rev-vdW-DF2 gives C15 CaAl2 (Fd-3m) an atomic volume of 21 A^3/atom. As measured, it has a volume of 21.49 Å³/atom (diffraction).

mTASK predicts that rock-salt RbI (r2SCAN+rVV10 optimized structure) has a theoretical min. direct gap of 8.22 eV. Measurements on RbI (Fm-3m) find a band gap of 6.15 eV (NaCl structure).